Calculated properties

Within DFT-LDA, cubic Au (gold) (Fm-3m, no. 225) is found to have an atomic volume of 16.5 Å³ per atom. When Au (Fm-3m) is measured, the volume is 16.88 Å³/atom (293 K, diffraction). Within DFT (PBEsol), Heusler GeLiPd2 (uniaxial strain ∥ [001]: -2%) (remark: without LO-TO splitting) is found to have a highest-frequency Γ mode without LO–TO splitting of 406 cm-1. Within DFT (PBEsol), WRu2In (Fm-3m) (on the lattice of WRu2Al) is found to have an average DOS within approximately ±0.2 eV of the Fermi level of 1.050 states/eV per atom, a ⟨v_F⟩ of 2.424 10⁵ m/s, a C11 of 371.8 GPa, a C12 of 393.8 GPa and a C44 of 133.3 GPa. Within DFT (PBEsol), trigonal GaHSnSr (P3m1, no. 156) (at the lattice parameters of SrGaGeH) is found to have a mean nearest-neighbour distance of 2.102 Å and a Sn-site bond length averaged over the 3 nearest neighbours of 2.542 Å. trigonal C2SiZr (P3m1, no. 156) was studied in DFT (PBE) (remark: doubtful), where its m_e* equals 0.25 m_0. α-scandium (P = 6 GPa) was studied in DFT-LDA, where its atomic volume equals 20.7 Å³ per atom. Experimentally, Sc (P63/mmc) at ambient pressure has a volume of 24.97 Å³/atom (diffraction). Within DFT (PBE), rock-salt AgCl (Fm-3m) is found to have a bulk modulus B of 45 GPa. In experiments on AgCl (Fm-3m), the bulk modulus is 44.17 GPa (rock salt, single crystal, from stiffness constants). Within DFT (PBEsol), rock-salt titanium mononitride (Fm-3m, no. 225) (-0.5% biaxial strain parallel to (110)) is found to have a calculated electronic band gap of 0.00 eV. Experimentally, unstrained TiN (rock-salt (B1), Fm-3m) has a band gap of 0 eV (a metal, no gap). Within MACE-MPA-0 (machine-learned potential), Li3Si (Pm-3m) is found to have a heat of formation of -0.10 eV/atom. Within DFT (PBEsol), monoclinic AlCu3Ga2O6 (C2/m, no. 12) is found to have a theoretical density of 5.912 g/cm3, a mean nearest-neighbour distance of 1.878 Å, a cell length a of 5.081 Å, a lattice parameter b of 8.802 Å, a lattice parameter c of 5.937 Å and a conventional unit-cell parameter β of 106.6 degrees. trigonal Al2C2HfW3 (P3m1, no. 156) was studied in PET-OMat-S (machine-learned potential), where its frequency of the lowest Γ-point optical mode (negative values denote imaginary frequencies) equals 55.35 cm-1. Within PET-OMAD-S (machine-learned potential), rhombohedral TlBiTe2 (thallium bismuth telluride) (R-3m, no. 166) is found to have an atomic volume of 33.6 Å³ per atom. Within DFT (PBEsol), rock-salt lithium fluoride (remark: doubtful) is found to have a hole effective mass (harmonic mean over directions) of 2.302 m_0. Within r2SCAN meta-GGA, tetragonal Al2RhTa (P4/mmm, no. 123) is found to have a heat of formation of -0.51 eV/atom. tetragonal HfNi2Si2 (I4/mmm, no. 139) was studied in DFT (PBEsol), where its calculated electronic band gap equals 0.00 eV. Li2HCl (P4/mmm) was studied in DFT (PBEsol) (remark: doubtful: the cell and its end members may not have kept one structure), where its mixing energy relative to LiCl and LiH in the Fm-3m structure equals 123.0 meV per atom. BeZnS2 (P3m1) was studied in PBEsol on HSE06 bands + spin-orbit coupling, where its directionally averaged electron mobility at 300 K equals 77.39 cm²/(V s), its 300 K electron mobility parallel to the basal plane equals 81.57 cm²/(V s), its μ_n (∥ c, T = 300 K) equals 69.04 cm²/(V s), its longitudinal electron mobility (parallel to stress, 300 K) equals 69.04 cm²/(V s), its electron mobility μ_e at 300 K averaged over directions normal to the stress axis equals 81.57 cm²/(V s) and its isotropically averaged hole mobility (T = 300 K) equals 52.63 cm²/(V s). Within LDA (VWN)+SOC, Heusler Au2InZr is found to have an average DOS within approximately ±0.2 eV of the Fermi level of 0.349 states/eV per atom. tetragonal ordered Sc0.5Ga0.5N (P-4m2, no. 115) was studied in PET-MAD-S 1.6 (machine-learned potential), where its atomic volume equals 12.8 Å³ per atom. CsRb2Cl3 (P-3m1) was studied in DFT (PBEsol), where its static k value equals 8.3. tetragonal C3HfTa2 (I4/mmm, no. 139) was studied in r2SCAN meta-GGA, where its frequency of the lowest Γ-point optical mode (negative values denote imaginary frequencies) equals 141.1 cm-1. Within PET-OMAD-S (machine-learned potential), tetragonal C3NbTaTi (I4mm, no. 107) is found to have an atomic volume of 10.6 Å³ per atom. Within DFT (PBEsol), tetragonal C3NbTa2 (I4/mmm, no. 139) is found to have a heat of formation of -0.67 eV/atom. Within PBEsol on HSE06 bands + spin-orbit coupling, trigonal AlBN2 (P3m1, no. 156) (-1.2% biaxial strain parallel to (10-10)) is found to have a directionally averaged electron mobility at 300 K of 132.6 cm²/(V s), a mean electron mobility in the plane of strain at 300 K of 154.5 cm²/(V s) and a mobility of electrons along the normal to the strained plane at T = 300 K of 88.75 cm²/(V s). MgCNi3 (Pm-3m) (-2.4% biaxial strain in the (001) plane) was studied in PET-OMat-S (machine-learned potential), where its atomic volume equals 10.7 Å³ per atom. Within DFT (PBE), NaCl-type barium sulphide is found to have a heat of formation of -2.12 eV/atom. In the lab, it shows a formation enthalpy of -460 kJ/mol (298 K). L12 AlZr3 was studied in r2SCAN meta-GGA, where its average DOS within approximately ±0.2 eV of the Fermi level equals 0.708 states/eV per atom and its ⟨v_F⟩ equals 3.289 10⁵ m/s. trigonal CdPb2S3 (P-3m1, no. 164) was studied in DFT-LDA, where its frequency of the lowest Γ-point optical mode (negative values denote imaginary frequencies) equals 52.27 cm-1. Within PET-MAD-S 1.6+D3(BJ) (machine-learned potential), alpha-AlF3 (R-3c) (remark: without LO-TO splitting) is found to have a highest-frequency Γ mode without LO–TO splitting of 693 cm-1. Within WC, SrZn2Sb2 (P-3m1) is found to have an average DOS within approximately ±0.2 eV of the Fermi level of 0.041 states/eV per atom. B2 W0.5Mo0.5 was studied in EAM (force field), where its longitudinal wave velocity of the polycrystalline aggregate equals 5.723 km/s, its shear sound speed (polycrystalline) equals 3.067 km/s and its Debye temperature from elastic wave velocities equals 405.5 K. AlB2-type scandium diboride (strained +1.5% in shear between [11-20] and [0001]) was studied in DFT (PBEsol), where its EPC constant λ equals 0.304 and its electron mean free path λ (300 K) equals 13.78 nm.